First-principles data

Ge2Bi3SbTe8 in Pm, sheet, 1 layer by rev-vdW-DF2 => calculated min. direct gap 1.019 eV
1T-SnSe2 in P-3m1, two-dimensional crystal, 4 layers by HSE06@PBE => calculated min. direct gap 1.464 eV [expt.: bulk SnSe2 (CdI2 type, P-3m1): smallest direct gap = 1.97 eV (single crystal, 77 K, allowed direct transitions, optical absorption edge)]
1T-SnSSe by r2SCAN+D3(BJ) => calculated min. direct gap 1.648 eV
orthorhombic InGaN2(0 1 0) surface in Pmc2_1, 11.8 Å film by DFT-PBE => calculated min. direct gap 0.472 eV [expt.: In0.5Ga0.5N (alloy, wurtzite, P63mc): band gap = 1.75 eV (film, 295 K, optical absorption)]